Calculated properties

| formula | symmetry | experimental value | functional | result |
|---|---|---|---|---|
| CsPb2VBr8 | No. 2 | - | r2SCAN+U+rVV10 | barycentre of the filled part of the V 3d band referenced to the valence band edge E_v -1.58 eV; number of electrons in occupied 4p states per Br atom 5.4; barycentre of the filled part of the Br 4p band referenced to the valence band edge E_v -1.78 eV |
| Sr3YSn12 | No. 123 | - | r2SCAN | calculated bandgap 0.00 eV |
| WRhP2 | No. 194 | - | r2SCAN | imaginary dielectric function ε_2 (interband only) at 0.5 eV 5.2; imaginary dielectric function ε_2 (interband only) at 0.75 eV 7.7; imaginary dielectric function ε_2 (interband only) at 1 eV 16; imaginary dielectric function ε_2 (interband only) at 1.25 eV 23; imaginary dielectric function ε_2 (interband only) at 1.5 eV 23; imaginary dielectric function ε_2 (interband only) at 2 eV 17 |
| C10H14N4O2 | No. 9 | - | r2SCAN+rVV10 | volume per atom 8.3 Å³/atom |
| La2Ir3PtAl4 | P-4m2 | - | r2SCAN | number of electrons in occupied 5d states per Pt atom 9.0; mean energy of the filled platinum 5d states measured from the Fermi level -4.12 eV; number of electrons in occupied 3p states per Al atom 2.0; mean energy of the filled aluminum 3p states measured from the Fermi level -3.51 eV |
| Ba3AlP3 | No. 62 | - | r2SCAN+rVV10 | average electron effective mass 0.41 mₑ |
| Ba4Cu2O7 | P21/c | - | r2SCAN | band gap pressure coefficient 7.9 meV/GPa; calculated band gap volume deformation potential -0.70 eV; calculated volume deformation potential of the minimum direct band gap -1.04 eV; bulk modulus B 88.8 GPa |
| Cs3Bi2 | C2/c | volume 50.91 Å³/atom (293 K, diffraction) | r2SCAN+rVV10 | volume per atom 50.6 Å³/atom |
| Co5CuAl6 | No. 65 | - | r2SCAN | magnetic moment 0.00 μ_B/atom |
| RhPd5Au6 | No. 71 | - | r2SCAN | site-projected magnetic moment of Rh 1.02 μB |
| InSe3 | No. 1 | - | GW (G₀W₀@r2SCAN) | calculated bandgap 1.66 eV |
| ScIn5 | No. 65 | - | r2SCAN | plasma frequency 5.87 eV; rms band velocity at the Fermi level 7.75 ×10⁵ m/s; figure of merit ρ_0λ 12.0 ×10⁻¹⁶ Ω m²; plasma frequency along the direction where it is lowest 5.56 eV; Drude plasma energy (maximum over directions) 6.25 eV; ρλ product along the best axis 11.1 ×10⁻¹⁶ Ω m² |